Calculated properties

When Ag$_{2}$O$_{3}$ (silver oxide) [#43] is calculated with PBEsol, the calculated minimum direct band gap is 0.616 eV.
We ran PBEsol+DMFT on intermetallic TiCo$_{4}$Pt [#216] and found that its largest persistent d-electron local moment in the paramagnet is 0.708 μ_B, its maximum instantaneous local moment of a d shell is 1.610 μ_B and its quasiparticle mass enhancement 1/Z is 2.031.
We ran LAK on RbCdClBr$_{2}$ [#11] and found that its average electron effective mass is 0.40 mₑ.
We ran MACE-MPA-0 (machine-learned potential) on LiInTe2 [P-3m1] (at 6 GPa) and found that its average volume per atom is 24 Å³ per atom.
When HP3-SiS$_{2}$ (uniaxially strained by +2.25% along [110]) is calculated with HSE06, the calculated band gap is 4.3 eV.
We ran PBEsol on AgScO2 [P63/mmc] and found that its lattice thermal conductivity (κ$_{xx}$ + κ$_{yy}$ + κ$_{zz}$)/3 at 300 K is 20.82 W/(m K), its lattice thermal conductivity κ$_{⊥}$ (normal to c) at 300 K is 16.87 W/(m K), its lattice thermal conductivity parallel to c (300 K) is 28.74 W/(m K) and its lattice thermal conductivity (κ$_{xx}$ + κ$_{yy}$ + κ$_{zz}$)/3 at 300 K with one isotope per element is 20.90 W/(m K).
We ran BEEF-vdW on MgCd4Te5 [I-4m2] and found that its calculated minimum direct band gap is 0.843 eV.
We ran rev-vdW-DF2 on wurtzite InAs [#186] (uniaxially strained by -0.8% along [0001]) (remark: without LO-TO splitting) and found that its highest-frequency Γ mode without LO–TO splitting is 208 cm^-1. As measured, InAs (P63mc) has a highest zone-centre phonon of 217.2 cm⁻¹ (nanostructure, 78 K, Raman scattering).
We ran MACE-MPA-0 (machine-learned potential) on RbLi2ScAs2 [P-3m1] and found that its C44 is 15.94 GPa, its ν$_{H}$ is 0.256, its speed of sound (longitudinal, polycrystalline) is 4.184 km/s, its aggregate shear-wave velocity V$_{S}$ is 2.396 km/s and its Debye characteristic temperature from elastic data is 276.9 K.
We ran PBEsol on SrSb2SnO6 [R3] (at 4 GPa) and found that its average volume per atom is 14 Å³ per atom.
When Pb$_{7}$S$_{5}$Se$_{2}$ [#166] is calculated with PBEsol, the lowest zone-center optical phonon frequency (negative if imaginary) is 25.80 cm^-1.
When ScZn2BiO6 [R3] is calculated with HSE06, the calculated band gap is 2.9 eV.
When Nb2Cu [I4/mcm] is calculated with r2SCAN, the ρ(300 K) is 65 micro-ohm cm.
We ran r2SCAN on Ag2CuIn [I4/mmm] and found that its density of electronic states g(E) within roughly 0.2 eV on either side of the Fermi level is 0.291 states/eV per atom, its intraband plasma frequency ω$_{p}$ (isotropic average) is 8.699 eV, its basal-plane Drude plasma energy ħω_p is 8.727 eV, its c-axis Drude plasma frequency is 8.644 eV, its direction-averaged ρλ is 8.786 10⁻¹⁶ Ω m² and its basal-plane ρλ is 8.667 10⁻¹⁶ Ω m².
We ran GFN1-xTB (tight binding) on B3N2P [I-4m2] and found that its average electron effective mass is 1.35 mₑ.
When intermetallic YNi$_{4}$Ga [#65] (fixed YNi$_{4}$Si cell) is calculated with HSE06, the density of electronic states g(E) within roughly 0.2 eV on either side of the Fermi level is 0.308 states/eV per atom.
We ran r2SCAN on intermetallic PtCu$_{2}$Al [#123] and found that its E$_{form}$ is -0.5 eV per atom.
When Be$_{2}$Mg$_{2}$Se$_{3}$Te [#160] (uniaxially strained by -1% along [1$\bar{1}$00]) is calculated with PBEsol, the lowest zone-center optical phonon frequency (negative if imaginary) is 20.17 cm^-1.
When Pt2CoNi [C2/m] is calculated with HSE06, the net spin moment is 0.9 Bohr magnetons per atom.
When Ca$_{2}$MoInN (calcium molybdenum indium nitride) [#123] is calculated with LDA, the density of electronic states g(E) within roughly 0.2 eV on either side of the Fermi level is 0.991 states/eV per atom, the spin polarization P close to the Fermi level is -16.99 % and the maximum local spin moment is 0.340 μ_B.
When Zr$_{2}$Pt$_{2}$GaSb (zirconium platinum gallium antimonide) [#122] is calculated with r2SCAN, the lowest zone-center optical phonon frequency (negative if imaginary) is 98.73 cm^-1.
When Gd$_{2}$Co$_{2}$Si$_{3}$Ge$_{3}$ [#5] is calculated with HSE06, the calculated band gap is 0.0 eV.
When Na$_{2}$HgSiSe$_{4}$ [#121] is calculated with PBEsol, the average volume per atom is 28 Å³ per atom.
We ran PBEsol+SOC on Co4Al3Ge [P4/mmm] and found that its net spin moment is 0.2 Bohr magnetons per atom.
We ran DSH+SOC on ZnS (zinc sulfide) [#160] and found that its calculated minimum direct band gap is 3.999 eV. Measurements on ZnS (zincblende, F-43m) find a band gap of 3.68 eV (300 K).
We ran PBEsol on intermetallic CaMn$_{2}$Bi$_{2}$ [#139] (under an applied pressure of 0.5 GPa) (remark: without LO-TO splitting) and found that its highest-frequency Γ mode without LO–TO splitting is 202 cm^-1.
When wurtsalt ZnZrN$_{2}$ [#156] (ε$_{biax}$ = +1.5% in the (0001) plane) is calculated with PBEsol, the strain energy is 6.794 meV/atom and the average of the two in-plane principal stresses (tension taken as positive) is 6.314 GPa.
When intermetallic Fe$_{5}$Ga [#12] (uniaxially strained by +2.4% along [010]) is calculated with r2SCAN, the unit-cell edge length a is 8.478 Å, the unit-cell edge length b is 4.174 Å, the c is 5.003 Å, the crystallographic density D$_{x}$ is 7.979 g/cm3, the average nearest-neighbour interatomic distance is 2.461 Å and the shortest bond length from Fe to its first coordination sphere is 2.450 Å.
When AgCuZn2 [Pmm2] is calculated with PBEsol, the density of electronic states g(E) within roughly 0.2 eV on either side of the Fermi level is 0.258 states/eV per atom, the ⟨v$_{F}$⟩ is 11.76 10⁵ m/s, the shear modulus (VRH average) is 30.51 GPa, the Hill Young's modulus E$_{H}$ is 84.58 GPa, the intraband plasma frequency ω$_{p}$ (isotropic average) is 9.008 eV and the direction-averaged ρλ is 7.888 10⁻¹⁶ Ω m².
We ran r2SCAN-L on Mg$_{3}$ZnY$_{2}$Si$_{4}$ (magnesium zinc yttrium silicide) [#69] and found that its density of electronic states g(E) within roughly 0.4 eV on either side of the Fermi level is 0.304 states/eV per atom.
We ran HSE06 on 1T-PtTe$_{2}$ ((0001) biaxial strain, ε$_{∥}$ = -2.4%, ε$_{⊥}$ = 0) and found that its lowest zone-center optical phonon frequency (negative if imaginary) is 120.8 cm^-1.
We ran HSE06 on Mg$_{2}$Hg$_{2}$STe$_{3}$ [#25] (remark: without LO-TO splitting) and found that its highest-frequency Γ mode without LO–TO splitting is 336 cm^-1.